Computed values

triclinic Bi2SnO6 [P-1, triclinic] by DFT (r2SCAN) => heat of formation -1.3 eV atom⁻¹
monoclinic TcAs4 [Cc, monoclinic] by DFT (r2SCAN) => B0 116 GPa
Ti4Mn3Ga [Im-3m] by DFT (PBEsol) => B0 176 GPa
tetragonal W5AuBi [I4/mmm, tetragonal] by DFT (r2SCAN) => volume 19 Å³ per atom
cubic CaSe [F-43m, cubic], spin-unpolarized by r2SCAN+rVV10 => mass density 2.84 g cm⁻³, E_coh per atom 4.45 eV atom⁻¹ [observed: CaSe (Fm-3m): density = 3.82 g/cm³, cohesive energy = 191 kcal/mol (298 K)]
rhombohedral La2CuAlO6 [R32, rhombohedral] by hybrid DFT (HSE06) => volume 11 Å³ per atom
monoclinic Fe3Sb2 [C2/m, monoclinic] by r2SCAN+rVV10 => volume 19 Å³ per atom
hexagonal FeCo3Ni3B3 [P6_3mc, hexagonal] by DFT (r2SCAN) => heat of formation -0.2 eV atom⁻¹
monoclinic CuNiO2 [C2/m, monoclinic] by HSE06 fit to orders, Monte Carlo (remark: classical, and 518 K with the quantum factor) => Néel temperature from HSE06 energy mapping 209 K
tetragonal ZrAg3Si [P4/m, tetragonal] by DFT (r2SCAN) => volume 19 Å³ per atom
Cs8TeSe3 [Pm-3m] by hybrid DFT (HSE06) => calculated direct gap Eg^dir 2.59 eV
monoclinic Ag2ScRuO5 [P2_1/c, monoclinic] by DFT (r2SCAN) => heat of formation -1.5 eV atom⁻¹
trigonal WNF [P-3, trigonal] by DFT (r2SCAN) => mass density 10.11 g cm⁻³, energy relative to the most stable decomposition products 39 meV/atom, E_coh per atom 5.95 eV atom⁻¹, total density of states (TDOS) at EF 0.07 per eV per atom
rhombohedral SrSb2B2O7 [R32, rhombohedral] by the RPA on formation and cohesion (on r2SCAN's orbitals) => formation energy from exact exchange plus RPA correlation (EXX+RPA) -2.28 eV atom⁻¹, E_coh (RPA) 5.23 eV atom⁻¹
AlPO4 [P-6m2] by SCAN => volume 15 Å³ per atom [observed: AlPO4 (P3121): volume = 12.86 Å³/atom (diffraction)]
monoclinic HfGe4Bi5 [Pm, monoclinic] by r2SCAN+rVV10 => volume 28 Å³ per atom
monoclinic WNi3P4 [P2_1/m, monoclinic] by r2SCAN+rVV10 => volume 13 Å³ per atom
orthorhombic TmCrGe [Pnma, orthorhombic] by DFT (r2SCAN) (remark: 4f moments left out) => total magnetic moment per atom 0.0 μB per atom
orthorhombic YGaTiO5 [Pbam, orthorhombic] by DFT (r2SCAN) => volume 11 Å³ per atom
monoclinic K12Ga5Ge7H41 (110) surface [Pm, monoclinic] by DFT (r2SCAN) => surface energy σ 0.2 J/m^2
trigonal Si4C4HF [P3m1, trigonal], plane: (0 0 1), along: 1 0 0 by DFT (r2SCAN) => ideal shear strength on the (001) plane along the a axis 0.2 GPa, critical shear strain γc at peak stress 3 %
MgCoSnS3 [Pnma] by DFT (r2SCAN) => total magnetic moment per atom 0.0 μB per atom
orthorhombic CdZnS2 [Pmn2_1, orthorhombic] by hybrid DFT (HSE06) => calculated direct gap Eg^dir 2.51 eV, mass density 4.45 g cm⁻³, energy relative to the most stable decomposition products 15 meV/atom
triclinic ZrMo2O5 [P1, triclinic] by DFT (r2SCAN) => volume 12 Å³ per atom